First-principles data

Q: What does HSE06 give for K3ScF6 (No. 87)?
A: The computed band gap is 8.54 eV.

Task: estimate the HSE06+D3(BJ) result for ordered Ga0.5Al0.5Te0.125Se0.875 (No. 156) ((0001) biaxial strain, ε∥ = +1.5%, ε⊥ = 0).
Answer: computed band gap 1.62 eV

Task: estimate the HSE06 result for Co2InGe (No. 225).
Answer: computed band gap 0.00 eV

Q: What does PBEsol+DMFT give for Ca2MnO3 (No. 71)?
A: The computed band gap is 4.62 eV.

Q: What does PBEsol+DMFT give for Mo3Co3Pt2 (No. 25)?
A: The computed band gap is 0.00 eV.

Q: What does HSE06 give for ReCo3 (P63/mmc) (on the lattice of ReIr3) (remark: doubtful: the cell isn't fully relaxed)?
A: The computed band gap is 0.00 eV.

Task: estimate the B1WC result for Ag2GeSTe2 (No. 36).
Answer: computed band gap 0.65 eV

Q: What does TM give for ZnPb2SnS4 (C2/m)?
A: The computed band gap is 0.18 eV.

Q: What does LC-ωPBE give for RbTe (No. 189) (P = 0.5 GPa)?
A: The computed band gap is 6.01 eV.

Task: estimate the HSE06 result for Sc3Rh2Pt (No. 123).
Answer: computed band gap 0.00 eV

Q: What does r²SCAN+D3(BJ) give for thiourea (CH4N2S) phase VI (P = 3 GPa)?
A: The computed band gap is 3.32 eV.

Task: estimate the HSEsol result for Ge7C (No. 25).
Answer: computed band gap 0.00 eV

Q: What does HSE06 give for TaPtSi (No. 62) ((001) biaxial strain, ε∥ = +1.5%, ε⊥ = 0)?
A: The computed band gap is 0.00 eV.

Q: What does SCAN0 give for SnBr4 (No. 15) (P = 8 GPa)?
A: The computed band gap is 4.10 eV.

Task: estimate the OFR2 result for TiP-type HfAs.
Answer: computed band gap 0.00 eV

Experiment gives MgSb2O6 (P42/mnm) an optical gap of 4.3 eV (powder, optical).
Q: What does vdW-DF2 give for MgSb2O6 (No. 162)?
A: The computed band gap is 1.50 eV.

Task: estimate the HSE06 result for Pb3CdSe4 (No. 123) (biaxially strained by +2% in the (100) plane).
Answer: computed band gap 0.47 eV

Task: estimate the HSE06 result for TiNbPd8 (No. 83).
Answer: computed band gap 0.00 eV

Q: What does HSE06 give for B6As5Sb (Cm) (+1% biaxial strain in the (001) plane)?
A: The computed band gap is 1.48 eV.

Task: estimate the r2SCAN result for Ta8Sn (I4/mmm).
Answer: computed band gap 0.00 eV

Q: What does PBEsol0 give for BeCd3S4 (No. 121)?
A: The computed band gap is 3.24 eV.

Q: What does WC give for TiTaMn4 (No. 216)?
A: The computed band gap is 0.00 eV.

Q: What does HSE06 give for In5GaAs2Sb4 (No. 6) (+1% [010] uniaxial strain, lateral dimensions fixed)?
A: The computed band gap is 0.00 eV.

Q: What does r2SCAN give for Sr6In2O (No. 225)?
A: The computed band gap is 0.00 eV.

Task: estimate the HSE06 result for U2Fe2Ga (No. 127).
Answer: computed band gap 0.00 eV

Q: What does PBEsol give for PbSnZn2Te4 (No. 12)?
A: The computed band gap is 0.00 eV.

Task: estimate the LDA result for PtMo2Se2Te4 (No. 187).
Answer: computed band gap 0.00 eV

Task: estimate the WC result for Pt5Co2SiGe3 (No. 156).
Answer: computed band gap 0.00 eV

Q: What does HSE06+D3 give for C2H8AtN (No. 12)?
A: The computed band gap is 4.76 eV.

Task: estimate the LDA result for SnPtS2Se2 (No. 6).
Answer: computed band gap 0.50 eV

Task: estimate the HSE06 result for Mg4Au3Al (No. 166).
Answer: computed band gap 0.00 eV

Q: What does PBEsol give for Sc4SbS3 (No. 139) (same cell size and shape as Sc4AsS3)?
A: The computed band gap is 0.00 eV.